First-principles data

DFT (r2SCAN) run on C (carbon) (space group Fd3̄m, No. 227), ε_biax = -2% in the (001) plane finished: hole mass (harmonic mean over directions) = 0.308 m_e [expt.: unstrained C (diamond, Fd-3m): hole mass = 0.75 m_e (300 K, density-of-states)]
DFT (r2SCAN) run on Hf₅CuSn₃ (space group P6₃/mcm, No. 193), at 4 gigapascals finished: volume = 19.8 Å³ per atom
DFT-PBEsol run on Co₃Pt (space group Pm3̄m, No. 221), at 10 gigapascals finished: density of states within about 0.2 eV of the Fermi level = 1.214 states/eV per atom, mean Fermi velocity = 3.362 10⁵ m/s, spin polarisation near the Fermi level = -56.00 %, largest spin moment on one atom = 1.674 μB
DFT-PBEsol run on zircon-type ScPO4 (space group I41/amd), +1% biaxial strain in the (001) plane, other dimensions held finished: static permittivity = 11.9
DFT (LDA) run on Na₂Ca₃Te₄ (space group P4̄3m, No. 215) finished: energy of formation = -1.17 eV per atom
DFT-PBE run on PtTe₂ (platinum ditelluride), 2D slab finished: calculated smallest direct gap = 1.045 eV
PBEsol0 run on enargite Cu₃AsS₄ finished: calculated band gap = 1.71 eV [expt.: band gap = 1.24 eV]
DFT-PBE run on HfZr3Si8 (space group Amm2) finished: density of states within about 0.4 eV of the Fermi level = 0.250 states/eV per atom
DFT-PBEsol run on MgLa₂O₄ (space group I4/mmm, No. 139), +0.75% shear deformation between [110] and [001] finished: mean distance to the nearest neighbour = 2.118 Å, shortest distance from La to its first shell of neighbours = 2.304 Å, longest distance from La to its first shell of neighbours = 2.793 Å
HSEsol run on In₂GaPAs₂ (space group P3m1, No. 156), +2% [0001] uniaxial strain finished: calculated smallest direct gap = 0.492 eV
PBE+D3(BJ) run on Bi₂Sb₂S₃Se₃ (space group R3m, No. 160), ε = +1.5% along [11̄00], all other strain components zero finished: calculated band gap = 0.32 eV
revPBE run on SnSiSe4 (space group F-43m) finished: density of states within about 0.2 eV of the Fermi level = 2.056 states/eV per atom
SCAN run on NiI₂ (nickelous iodide), 2D slab (remark: not the ground state) finished: largest spin moment on one atom = 1.390 μB
rev-vdW-DF2 run on InB₃N₄ (space group C2/m, No. 12) finished: density = 3.974 g/cm³, mean distance to the nearest neighbour = 1.531 Å, lattice constant a = 13.44 Å, lattice constant b = 2.630 Å, lattice constant c = 9.930 Å, β of the conventional cell = 104.5 °
GFN1-xTB (tight binding) run on InGa₂Al₂P₅ (space group Imm2, No. 44) finished: volume = 22.6 Å³ per atom
PBE+D3 run on ordered In₀.₅Ga₀.₅S (space group P6̄m2, No. 187) finished: mean electron mass = 0.16 electron masses